monoclinic Rb2GeTe2S (#12); HSEsol; magnetic moment: 0.00 μB per atom
tetragonal Eu2Pd3AuGa4 (#115); r2SCAN meta-GGA; density: 9.24 g/cm³; energy above competing phases: 44 meV/atom; cohesive energy: 3.87 eV/atom; states at Fermi level: 0.70 per eV per atom
cubic Fe2BO4 (#227); r²SCAN+U; density: 5.15 g/cm³; energy above competing phases: 214 meV/atom; states at Fermi level: 0.08 per eV per atom
D019 yttrium trialuminide (#194); DFT (PBE); volume: 19.8 Å³ per atom
AuCrS2 (R-3m); r2SCAN meta-GGA; bulk modulus: 87 GPa
TlNiCl3 (Pm-3m), transition: Néel; r²SCAN+U+rVV10 fit to orders; mean-field Néel temperature by the fit to orders: 525 K; Curie-Weiss temperature by the fit to orders: -627 K; magnon bandwidth by the fit to orders: 136 meV; magnon speed by the fit to orders: 56.9 km/s
rhombohedral CoSbF6 (#148); r²SCAN+U; magnetic moment: 0.00 μB per atom
GdHS (P-6m2); r2SCAN meta-GGA; volume: 15.7 Å³ per atom
cubic Cs2TlAgCl6; HSE06 hybrid DFT; calculated band gap: 0.74 eV; vs experimental value: band gap 2.0 eV
tetragonal U2CoNiSn2 (#115); DFT (PBE); formation energy: -0.15 eV per atom
orthorhombic lutetium borate (#62); DFT (PBE); calculated least direct gap: 4.71 eV
trigonal Cs2CoMnCl6 (#164); r²SCAN+U+rVV10 (remark: the magnetic order is undecided); largest atomic moment: 4.46 μB; magnetisation: 0.09 T; lead of parallel spins over the best other order: -5 meV per magnetic atom
cubic Lu2Rh6B (#225); r2SCAN meta-GGA; shear modulus: 93 GPa; Young's modulus: 241 GPa
TlOF (P63mc); optB86b-vdW; magnetic moment: 0.00 μB per atom
orthorhombic aluminum oxybromide (#29); DFT (PBE); formation energy: -2.15 eV per atom
monoclinic ScZr2Br2Cl5 (#5); r²SCAN+rVV10; calculated band gap: 0.11 eV